Compound & Space group & System & lab value & Theory & Volume per atom [A^3/atom] \\
\hline
Mg$_2$KBO$_3$F$_2$ & R32 & - & - & SevenNet-l3i5 (machine-learned potential) & 17.4 \\
ZnMgSSe & P2/m & under an applied pressure of 9 GPa & - & DFT-PBEsol & 16.3 \\
Sn$_9$Ge$_3$Si$_8$ & C2 & ε_[001] = +2%, uniaxial & - & DFT (r2SCAN) & 27.0 \\
TlCdLi$_2$ & F$\bar{4}$3m & - & - & DFT (r2SCAN) & 19.5 \\
Ag$_2$BaP$_2$ & I4/mmm & - & - & DFT (r2SCAN) & 21.3 \\
cubic antiperovskite Ca3GeO & Pm-3m & - & volume 21.14 Å³/atom (diffraction) & DFT (r2SCAN) & 20.8 \\
Sn$_2$Mo$_{15}$Se$_{19}$ & R$\bar{3}$c & - & - & DFT (r2SCAN) & 22.4 \\
Zr$_3$S$_2$Se$_2$Te$_2$ & P3m1 & P3m1 ordered phase, 17% dissimilar pairs & - & r2SCAN+D3(BJ) & 26.3 \\
BaSi2 & P4332 & - & BaSi2 (P-3m1): volume 25.20 Å³/atom (diffraction) & DFT (r2SCAN) & 25.5 \\
CuMg$_2$ & P$\bar{3}$m1 & - & CuMg2 (Fddd): volume 18.22 Å³/atom (diffraction) & DFT (LDA) & 17.5 \\
L21 AlPd$_2$Ti & - & - & - & HSEsol & 14.6 \\
PtHf$_3$S$_2$Se$_6$ & P2/m & ε_[010] = -1%, uniaxial & - & rev-vdW-DF2 & 23.3 \\
MnPtCoAl & F-43m & - & - & DFT (LDA) & 12.5 \\
β-quartz germanium dioxide & - & - & GeO2 (P42/mnm): volume 9.26 Å³/atom (diffraction) & DFT-PBEsol & 16.4 \\
carbon disulfide & Pnma & - & - & HSE06+D3 & 29.8 \\
C$_6$H$_4$BClF$_3$PO$_2$ & C2/c & - & - & HSE06+D3 & 13.8 \\
K$_5$CsP$_2$ & P3m1 & - & - & DFT-PBEsol & 35.5 \\
KHBr$_2$ & R$\bar{3}$m & - & - & AM05 & 37.9 \\
Ag2HfSe3 & C2/m & - & - & hybrid DFT (HSE06) & 24.1 \\
Cu2ZnSnS4 & I-4 & - & volume 20.02 Å³/atom (293 K, diffraction) & hybrid DFT (HSE06) & 20.2 \\
In$_2$ZnGeO$_6$ & P$\bar{3}$m1 & - & - & rev-vdW-DF2 & 12.8 \\
GaMg$_5$Mn$_2$ & Pbam & - & - & PET-OMat-S (machine-learned potential) & 18.5 \\
Ni$_2$SSe & Cmmm & - & - & WC & 17.1 \\
Sb2AsS2 & C2/m & +3% biaxial strain in the (100) plane & unstrained Sb2AsS2 (C2/m): volume 24.04 Å³/atom (diffraction) & DFT (LDA) & 23.7 \\
Li$_4$SrGe$_3$ & P4/mmm & - & - & r2SCAN+D3(BJ) & 20.4 \\
Hf4C2GeZn & P-6m2 & - & - & HISS & 16.1 \\
UWN4 & P4/mmm & - & - & hybrid DFT (HSE06) & 10.7 \\
MnMg$_2$Cl$_6$ & C2/m & ↑↓↑↓ spin stacking of (010) planes & - & r2SCAN+rVV10 & 22.0 \\
ZnMgSe$_2$ & P3m1 & - & - & DFT (r2SCAN) & 24.4 \\
HfCuScSe$_4$ & Imma & - & - & DFT-PBEsol & 22.4 \\
AgCu2AlTe4 & I-42m & - & - & DFT (LDA) & 26.7 \\
Sn$_3$MoS$_6$Se$_2$ & C2/m & - & - & DFT-PBEsol & 23.4 \\